Crystal	Symmetry	System	Method	Remark	Result	experiment
Mn5FeCo4	P4/mmm	(110) surface, 4.0 Å film	r²SCAN	-	mean distance to the nearest neighbour 2.461 Å; distance between the film's outermost nuclei 3.597 Å; shortest distance between two atoms 2.325 Å	-
KBPO4F	Cc	Al substituting for B, 1 in 6	HSE	-	lattice constant a 4.410 Å; lattice constant b 8.053 Å; lattice constant c 12.38 Å; mean distance from the doped site to its 4 nearest neighbours 1.718 Å; change in volume per atom 3.643 %	-
Au$_5$Zn$_2$Ga$_2$	-	(001)-oriented film, about 10 Å thick (on the ordered crystal's own axes), with Pt for the outermost Au	HSE	-	density of states within about 0.2 eV of the Fermi level 0.199 states/eV per atom	-
tetragonal Au$_4$Al(1 0 0) surface	I4/m	10.8 Å film	r²SCAN	-	mean distance to the nearest neighbour 2.606 Å; distance between the film's outermost nuclei 10.22 Å; shortest distance between two atoms 2.516 Å	-
monoclinic Fe$_2$AgS$_3$	P2$_1$/c	-	GGA-PBEsol	doubtful	net magnetic moment 0.02 μB per atom	-
monoclinic PtCuAl$_4$(0 0 1) surface	C2/m	7.0 Å film	HSE	doubtful: it includes the strain energy of another functional's geometry	surface energy 1.85 J/m²	-
trigonal Te(0001) surface	P3$_1$21	7.9 Å film	DFT-LDA	-	computed band gap 0.00 eV	bulk Te (P3221): band gap 0.33 eV
monoclinic InGaAlN$_2$P	C2	-	r²SCAN	-	mean distance from Ga to its 4 nearest neighbours 2.070 Å; mean distance from In to its 4 nearest neighbours 2.259 Å	-
Fe4Zn3	I4/mmm	(101) surface, 8.6 Å film	HSE	-	computed band gap 0.00 eV	-
cubic SrCa$_7$	Fm$\bar{3}$m	Y atom occupying a Sr lattice site, 1 in 4	r²SCAN	-	density of states within about 0.4 eV of the Fermi level 1.139 states/eV per atom	-
orthorhombic LaRhAl$_2$(1 1 0) surface	Cmcm	11.8 Å film	GGA-PBEsol	-	surface energy 1.51 J/m²	-
trigonal RbLiRuF$_6$(11$\bar{2}$0) surface	P312	10.6 Å film	HSE	-	net magnetic moment 0.33 μB per atom	-